Simulation summary

When Sc2Ti3B2C4 [P63/mmc] is calculated with r2SCAN meta-GGA, the formation energy is -0.78 eV/atom. We ran r2SCAN meta-GGA on TaPd24Cu2Zn10Al11 [P-3m1] and found that its density is 9.36 g/cm³, its energy above competing phases is 31 meV/atom and its states at Fermi level is 0.38 per eV per atom. We ran r2SCAN meta-GGA on orthorhombic GaLa$_2$Se [Cmcm, no. 63] and found that its bulk modulus is 62 GPa. When the (100) surface of AlSi4C4N [Pmn21] is calculated with r2SCAN meta-GGA, the surface energy is 3.04 J/m2. We ran the study of doping limits (r²SCAN+rVV10, against HSE06's band edges) on chalcopyrite InLiTe$_2$ and found that its n-type doping limit below the conduction-band bottom is 0.46 eV. We ran r2SCAN meta-GGA on LiCuO2 [C2/m] and found that its volume is 9.3 Å³/atom. We ran r²SCAN+rVV10 on triclinic Al$_6$Cd$_2$Te$_{11}$ [P1, no. 1] and found that its magnetic moment is 0.00 μB/atom. When CeTi2O6 [C2/m] is calculated with PBE0, the volume is 12.3 Å³/atom. In experiments on CeTi2O6 (C2/c), the volume is 12.28 Å³/atom (diffraction). We ran r2SCAN meta-GGA on tetragonal IrCo$_3$Mn$_2$Si$_2$ [P$\bar{4}$m2, no. 115] and found that its shear modulus is 110 GPa and its Young's modulus is 285 GPa. When orthorhombic W$_2$Ta$_5$Hf$_2$N$_{10}$ [Pmm2, no. 25] is calculated with r2SCAN meta-GGA, the volume is 12.0 Å³/atom. We ran r2SCAN meta-GGA on orthorhombic Zr$_4$NaN$_6$ [Cmcm, no. 63] and found that its largest atomic moment is 0.59 μB, its magnetisation is 0.00 T and its lead of parallel spins over the best other order is -18 meV per magnetic atom. When orthorhombic CdCs$_2$Se$_2$ [Ibam, no. 72] is calculated with r²SCAN+rVV10, the density is 4.70 g/cm³, the energy above competing phases is -39 meV/atom and the cohesive energy is 2.88 eV/atom. We ran r²SCAN+rVV10 on tetragonal BeBaSi$_2$S$_6$ [I4/mcm, no. 140] and found that its mean surface energy of the equilibrium shape is 0.39 J/m², its share of the equilibrium shape on its main form of face is 66 %, its flatness of the equilibrium shape is 1, its elongation of the equilibrium shape is 2.47, its sphericity of the equilibrium shape is 0.81 and its formation energy of a 5 nm particle is -1.165 eV per atom. We ran r2SCAN meta-GGA on PtTiO4 [Cmmm] and found that its volume is 10.7 Å³/atom. We ran r2SCAN meta-GGA on orthorhombic ReW [Cmme, no. 67] and found that its computed band gap is 0.00 eV. We ran r2SCAN meta-GGA on rhombohedral Nb$_2$BeLi$_2$O$_5$ [R3m, no. 160] and found that its formation energy is -2.63 eV/atom.